First-principles data

| Formula | Symmetry | Case | Method | Remark | Result | lab value |
|---|---|---|---|---|---|---|
| TaB3 | R-3m, No. 166 | - | AM05 | doubtful: it includes the strain energy of another functional's geometry | formation enthalpy -0.53 eV per atom | - |
| BeAg2SiTeSe3 | P1, No. 1 | - | PET-MAD-S 1.6 (machine-learned potential) | - | formation enthalpy -0.41 eV per atom | - |
| Pt4S3Se3Te2 | Cm, No. 8 | - | r²SCAN+D3(BJ) | - | unit-cell edge length a 21.68 angstrom; cell length b 3.740 angstrom; lattice parameter c 6.466 angstrom; calculated density 9.057 g/cm^3; mean nearest-neighbour distance 2.494 angstrom; lattice parameter β (conventional cell) 106.8 deg | - |
| strontium acetylide (SrC2) | P-1, No. 2 | starting from P-1 structure 2 | DFT (PBEsol) | - | volume 18.6 Å^3/atom | SrC2 (I4/mmm): volume = 19.09 Å³/atom (diffraction) |
| Zn2CdPb4STe6 | Cm, No. 8 | - | DFT (PBEsol) | - | average electron effective mass 0.37 m₀ | - |
| Ca3SiO | Imma, No. 74 | under uniaxial strain of +1% in the [010] direction | DFT (r2SCAN) | - | strain energy per atom 0.717 meV/atom; uniaxial stress (tension positive) 1.206 GPa | - |
| Sr10N4SeS3 | P1, No. 1 | biaxially strained by -3% in the (010) plane, cell otherwise fixed | rev-vdW-DF2 | - | average electron effective mass 0.29 m₀ | - |
| SnGe5Pb2 | Pmm2, No. 25 | - | PET-OMat-S (machine-learned potential) | - | VRH shear modulus G 20.74 GPa; E_Hill 53.44 GPa; Poisson's ratio (Hill) 0.288; polycrystalline longitudinal elastic wave velocity v_l 3.353 km s⁻¹; shear sound speed (polycrystalline) 1.828 km s⁻¹; Debye temperature from elastic constants 195.4 K | - |